{"compound": "ordered CuIn0.5Al0.5O2", "space_group": "P-3m1", "system": "+3.6% uniaxial deformation along [1-100], cell otherwise fixed", "method": "PBE", "calculated VBM–CBM gap [eV]": 0.54}
{"compound": "ordered Ge0.875Si0.125", "space_group": "P3m1", "method": "PBE", "remark": "doubtful: the gap is so narrow that the bands may be crossed or inverted", "calculated VBM–CBM gap [eV]": 0.08}
{"compound": "Mg6SeTe5", "space_group": "Cm", "method": "HSEsol", "calculated VBM–CBM gap [eV]": 2.99}
{"compound": "rutile WO2", "system": "-1% (110) biaxial strain", "method": "PBEsol", "calculated VBM–CBM gap [eV]": 0.00}
{"compound": "NbZrSi2O8", "space_group": "Amm2", "system": "at 1.5 GPa", "method": "PBEsol", "calculated VBM–CBM gap [eV]": 0.00}
{"compound": "SrAg2Sn2", "space_group": "I4/mmm", "method": "r²SCAN", "calculated VBM–CBM gap [eV]": 0.00}
{"compound": "δ-TiH2", "space_group": "Fm-3m", "system": "-1.5% (110) biaxial strain", "method": "PBEsol", "calculated VBM–CBM gap [eV]": 0.00, "experiment": "unstrained TiH2 (Fm-3m): band gap = 0 eV (metallic, no gap)"}
{"compound": "ordered W0.5Mo0.5BiBr", "space_group": "P-6m2", "method": "rev-vdW-DF2", "calculated VBM–CBM gap [eV]": 0.00}
{"compound": "Hf2SnO6", "space_group": "Immm", "method": "PBE+U", "calculated VBM–CBM gap [eV]": 1.85}
{"compound": "AlBNP", "space_group": "P-6m2", "system": "+2% uniaxial strain along [11-20]", "method": "PBE0@PBE", "calculated VBM–CBM gap [eV]": 1.00}
{"compound": "double perovskite Ba2YNbO6", "system": "uniaxial strain ε = -3% along [111]", "method": "PBEsol", "calculated VBM–CBM gap [eV]": 2.89, "experiment": "unstrained Ba2YNbO6 (Fm-3m): band gap = 3.8 eV (powder, diffuse reflectance)"}
{"compound": "SbNbO4", "space_group": "Cmmm", "system": "pressure: 8 GPa", "method": "HSEsol", "remark": "doubtful: the step to a band edge, which was taken from another method's bands, may not hold here", "calculated VBM–CBM gap [eV]": 0.60, "experiment": "SbNbO4 (Pna21) at ambient pressure: band gap = 3.1 eV (powder)"}
{"compound": "SrCdF4", "space_group": "P4/nmm", "method": "PBE0", "calculated VBM–CBM gap [eV]": 6.70}
{"compound": "ordered Ge0.25Si0.75", "space_group": "P-4m2", "system": "-1% (100) biaxial strain", "method": "GW (G0W0 from PBE)", "calculated VBM–CBM gap [eV]": 0.80}
{"compound": "Sr4Te3Se", "space_group": "Pm-3m", "method": "HSE06", "calculated VBM–CBM gap [eV]": 2.64}
{"compound": "Ca2Ge", "space_group": "Fm-3m", "method": "PBE", "calculated VBM–CBM gap [eV]": 0.58}
{"compound": "ordered Al0.4Ga0.6P", "space_group": "I-4m2", "method": "PBE", "calculated VBM–CBM gap [eV]": 1.57}
{"compound": "ordered GdGe0.5Si0.5", "space_group": "Amm2", "system": "+0.8% (001) biaxial strain", "method": "PBEsol", "calculated VBM–CBM gap [eV]": 0.00}
{"compound": "ordered Cd0.25Mg0.75S0.25Te0.75", "space_group": "Pmm2", "method": "r2SCAN+rVV10", "calculated VBM–CBM gap [eV]": 1.87}
{"compound": "α-Bi2SeO5", "space_group": "Aem2", "system": "uniaxial strain ε = +1.5% along [001]", "method": "PBE+D3(BJ)", "calculated VBM–CBM gap [eV]": 2.78}
{"compound": "NaBiTi2O6", "space_group": "R3", "method": "HSE06", "calculated VBM–CBM gap [eV]": 4.06, "experiment": "Bi0.5Na0.5TiO3 (rhombohedral perovskite, R3c): band gap = 3.07 eV (powder, UV-vis absorption)"}
{"compound": "ZnSeO4", "space_group": "Pnma", "system": "on the lattice of ZnSO4", "method": "HSE03", "calculated VBM–CBM gap [eV]": 4.02}
{"compound": "B2 RhAl", "space_group": "Pm-3m", "system": "at 3 GPa", "method": "rSCAN", "calculated VBM–CBM gap [eV]": 0.00}
{"compound": "ordered Hf0.25Zr0.5Ti0.25Se2", "space_group": "P-42m", "method": "PBEsol+U", "calculated VBM–CBM gap [eV]": 0.30}
{"compound": "HfZrC2", "space_group": "P4/mmm", "system": "on the lattice of HfTiC2", "method": "r²SCAN", "calculated VBM–CBM gap [eV]": 0.00}
{"compound": "HgGeCl6", "system": "sheet", "method": "PBE+SOC", "calculated VBM–CBM gap [eV]": 2.56}
{"compound": "InAlSe2Te", "space_group": "Cm", "system": "+1.5% uniaxial deformation along [100], cell otherwise fixed", "method": "PBE+D3(BJ)", "calculated VBM–CBM gap [eV]": 0.00}
{"compound": "Li2BiNbSe6", "space_group": "P4/m", "system": "pressure: 2 GPa", "method": "PBE", "calculated VBM–CBM gap [eV]": 0.00}
{"compound": "Na2NiO2", "space_group": "P-3m1", "method": "PBEsol", "calculated VBM–CBM gap [eV]": 0.00}
{"compound": "ordered Ba0.5Sr0.5HfO3", "space_group": "P4/mmm", "system": "pressure: 12 GPa", "method": "GW (G0W0 from PBE)", "calculated VBM–CBM gap [eV]": 5.33}
{"compound": "cubic perovskite PbSnO3", "space_group": "Pm-3m", "system": "4 GPa, Pmmm initial configuration", "method": "GW (G0W0 from PBE)", "calculated VBM–CBM gap [eV]": 3.07, "experiment": "PbSnO3 (Fd-3m) at ambient pressure: band gap = 2.8 eV (powder, UV-vis diffuse reflectance)"}
{"compound": "Sc2LuAlO6", "space_group": "P-6m2", "method": "r²SCAN", "calculated VBM–CBM gap [eV]": 4.02}